First-principles data

| compound | space group | system | method | result | measured |
|---|---|---|---|---|---|
| MgMnSeS | Pmm2 | - | r2SCAN | hole mass in the heaviest direction 7.64 mₑ; holes' distance to the next band at their edge 0.49 eV; electrons' least distance to the next band, among the states near their edge 0.31 eV; holes' least distance to the next band, among the states near their edge 0.24 eV | - |
| La$_{5}$LuF$_{18}$ | P1 | - | at 0 K, r²SCAN | largest clamped Pockels coefficient r 1.27 pm/V; clamped n³r in the best direction 5.8 pm/V; largest clamped n³r over the permittivity along the field 0.37 pm/V | - |
| ZrRhSi | P-62m | - | r2SCAN | volume 15.9 Å³ per atom | - |
| La$_{2}$MgGeO$_{6}$ | Fm-3m | - | r2SCAN | hole mass in the heaviest direction 1.72 mₑ; holes' distance to the next band at their edge 0.00 eV; electrons' least distance to the next band, among the states near their edge 0.00 eV; holes' least distance to the next band, among the states near their edge 0.00 eV | - |
| CsWO$_{3}$(OH) | P2$_{1}$/c | - | PBEsol | density 6.23 g/cm³ | - |
| Yb$_{2}$PbH$_{2}$ | I4/mmm | U: 5, valence: 2 | r²SCAN+U, with Yb²⁺ and U = 5 eV | position of the highest filled 4f level by r2SCAN+U -0.4 eV | - |
| CsTlTeS2 | Cc | - | r²SCAN+rVV10 | calculated least direct gap 1.50 eV | - |
| BaPtSb | P6$_{3}$/mmc | - | r2SCAN | volume 29.9 Å³ per atom | - |
| BaCdBiP | I4/mmm | - | r²SCAN+rVV10 | density 6.97 g/cm³; cohesive energy 3.15 eV/atom; states at Fermi level 0.071 per eV per atom | - |
| ammonium chloride | P-43m | - | r2SCAN | electronic permittivity by r2SCAN 2.76 | NH4Cl (solid, Pm-3m): electronic permittivity = 2.7 |
| Li12(PO2S2)(PO4)3 | Cm | - | r²SCAN+rVV10 | net magnetic moment 0.00 μB per atom | - |
| KAlSi | P63/mmc | - | HSE06 | calculated least direct gap 1.22 eV | - |
| RbAg$_{2}$CuTe$_{2}$ | C2/m | - | r²SCAN+rVV10 | formation energy -0.42 eV per atom | - |
| Nb$_{2}$PtAl | F-43m | - | r2SCAN | formation energy -0.33 eV per atom | - |
| zirconium dichloride | P6$_{3}$/mmc | - | r²SCAN+D4 | density 4.10 g/cm³; energy above competing phases -95 meV/atom | - |
| Zn$_{8}$BN | P3m1 | wavelength: 532, thickness: 10 | PBEsol | contrast of the reflectance between polarisations at 532 nm 5 points | - |
| RaCa$_{2}$F$_{6}$ | Immm | - | HSE06 | electronic permittivity 2.18; lowest optical vibration 95 cm⁻¹; top vibration frequency 414 cm⁻¹ | - |
| KSn2F5 | I4/mmm | - | r²SCAN+rVV10 | density 4.69 g/cm³; energy above competing phases -9 meV/atom; cohesive energy 4.18 eV/atom | - |
| RbICl4 | C2/c | - | a fit to the RPA's screening (on r²SCAN's bands) | inverse range of the screening 1.21 Å⁻¹ | - |
| Na$_{2}$ZnSe$_{2}$ | Ibam | - | r²SCAN+rVV10 | calculated band gap 2.54 eV | band gap = 2.9 eV (powder, diffuse reflectance) |
| double perovskite Sr2MgUO6 | - | - | r2SCAN | net magnetic moment 0.00 μB per atom | - |
| Ac$_{2}$NiPd | C2/m | - | r2SCAN | net magnetic moment 0.00 μB per atom | - |
| BaNb$_{2}$O$_{4}$ | Pbcm | - | r2SCAN | density 6.42 g/cm³; energy above competing phases 44 meV/atom; cohesive energy 6.60 eV/atom | - |
| chalcopyrite silver indium telluride | - | - | r²SCAN+rVV10 | density 5.93 g/cm³; energy above competing phases -20 meV/atom; cohesive energy 3.03 eV/atom | density = 6.12 g/cm³ (chalcopyrite, X-ray), cohesive energy = 2.68 eV per atom (mass spectrometry) |
| YCdSb | P4/nmm | - | r²SCAN, for the best-conducting or the mean polarisation | energy of the lowest plasmon for the best-conducting or the mean polarisation 13.94 eV | - |
| Cu1 Li4 O5 Sb1 | C2/m | - | r2SCAN | formation energy -1.78 eV per atom | - |
| LiHgB$_{3}$O$_{6}$ | P2$_{1}$/c | - | r2SCAN | calculated least direct gap 4.16 eV; calculated band gap with spin-orbit coupling 4.04 eV | - |
| Ta$_{2}$MoH$_{2}$ | C2/m | - | r2SCAN | net magnetic moment 0.00 μB per atom | - |
| filled skutterudite YbOs$_{4}$Sb$_{12}$ | - | - | r2SCAN | density 9.70 g/cm³; energy above competing phases 13 meV/atom; cohesive energy 3.99 eV/atom; states at Fermi level 1.02 per eV per atom | - |
| Lu$_{2}$(CN$_{2}$)Cl$_{4}$ | C2/m | - | r²SCAN+D4 | volume 25.9 Å³ per atom | - |
| TlLuSe$_{2}$ | R-3m | - | r²SCAN+rVV10, harmonic | top of the phonon spectrum by r2SCAN 201 cm⁻¹; most imaginary phonon (negative, or 0 if there is none) by r2SCAN 0 cm⁻¹; frequency of the lowest optical phonon at the zone's centre by r2SCAN with dispersion forces (negative if imaginary) 43 cm⁻¹; mean frequency of Tl's vibrations by r2SCAN 44 cm⁻¹; root-mean-square displacement of Tl along one axis at 298 K by r2SCAN with dispersion forces 0.148 Å | - |
| GaPN$_{2}$ | Cc | - | phonons at Γ and the response to a field (r²SCAN) | static permittivity, as AMSET was given it 8.8; polar phonon's effective energy 66 meV | - |